monoclinic VFe₃Si₂ (C2/m), (100) face; DFT-r2SCAN; surface energy σ: 2.28 J/m^2
orthorhombic silicon nitride imide (Cmc2₁); r2SCAN+rVV10; volume: 9.9 Å³/atom
beta-cobalt orthosilicate, (010) face; DFT-r2SCAN; surface energy σ: 1.37 J/m^2
orthorhombic W₂Si (Fddd); DFT-r2SCAN; ρ_calc: 15.21 g/cc; energy relative to competing phases: -1 meV per atom; energy of cohesion: 7.03 eV/atom; density of states at the Fermi level: 0.39 per eV per atom
tetragonal Co₁₄Ni (P4₂/mnm), Oᵢ; DFT-r2SCAN (remark: with a doubt in its output); O–host binding energy for a single guest atom: 0.36 eV
orthorhombic Ca₂BiCrO₆ (Cmc2₁), (010) face; HSE06, as a correction to r2SCAN+rVV10 (remark: about 0.9 eV less on a face of like energy); ionisation energy calculated with HSE06: 5.28 eV; hybrid-functional (HSE06) electron affinity at the most stable facet: 2.83 eV
triclinic BiZr₂NbO₈ (P-1), (001) face, slab: large; the study of adsorption in HSE06 (starting from r2SCAN+rVV10's structures); CO adsorption energy (HSE06): -0.12 eV
monoclinic ordered NiGe₀.₂₅Si₀.₇₅ (P2₁/m), Pᵢ; DFT-r2SCAN; excess volume of the cell with one added P atom over the pristine cell: 19.9 Å3; ΔM_tot of the cell on adding one P atom: 0.00 μB
orthorhombic WNi₃ (Pmmn); DFT-PBEsol; modulus of elasticity in shear: 109 GPa; Young's modulus: 288 GPa
orthorhombic LaNd₂Ir (Pnma); r2SCAN+rVV10 (remark: 4f moments left out; the magnetic order is undecided); magnetic moment: 0.12 Bohr magnetons per atom
antiperovskite Sc₃InN (Pm-3m), (100) face; DFT-r2SCAN (remark: on the Sc2N side of (100), next to Sc); E_FS(H₂O dissociation, adjacent fragments, r²SCAN): -3.08 eV
triclinic CoTe₇Se₈O₃₂ (P1); DFT-r2SCAN; modulus of elasticity in shear: 25 GPa; Young's modulus: 60 GPa
tetragonal SrBePF (P4/nmm); DFT-r2SCAN; magnetic moment: 0.00 Bohr magnetons per atom
rhombohedral MnSi₂Te₄ (R-3m); r2SCAN+rVV10; ΔE_f: -0.11 eV/atom
triclinic Cd₁₅Be₈TaO₂₄ (P1), (-111) face; DFT-r2SCAN; surface energy σ: 0.78 J/m^2
tetragonal Rb₂In₇Bi (P4mm); r2SCAN+rVV10; magnetic moment: 0.00 Bohr magnetons per atom
tetragonal LiGa₃As₂Se₂ (P-4m2); r2SCAN+rVV10; modulus of elasticity in shear: 29 GPa; Young's modulus: 74 GPa
tetragonal K₂SnTe₅ (I4/mcm); an optimally tuned hybrid (PBE-based); tuned percentage of short-range HF exchange: 32.5 %; mean-square spread of the Wannier orbital chosen for optimal tuning: 2.89 Å²
double perovskite strontium yttrium tantalate; DFT-r2SCAN; volume: 14.1 Å³/atom; vs lab value: volume = 14.04 Å³/atom (293 K, diffraction)
LaCu7O12 (Im-3); DFT-HSE06; ΔE_f: -0.74 eV/atom
orthorhombic Y₂GaGe₂ (Immm); DFT-r2SCAN; volume: 21.5 Å³/atom
beta-barium orthotitanate; DFT-r2SCAN; depth of the hole polaron level: 2.04 eV; self-trapped hole (STH) binding energy: 0.72 eV; O-centered hole polaron level depth: 2.04 eV
orthorhombic Pd₅In₃ (Pbam); DFT-r2SCAN; volume: 16.7 Å³/atom; vs lab value: volume = 16.35 Å³/atom (diffraction)
L21 Cu₂TiIn, (111) face; DFT-r2SCAN; work function φ: 4.59 eV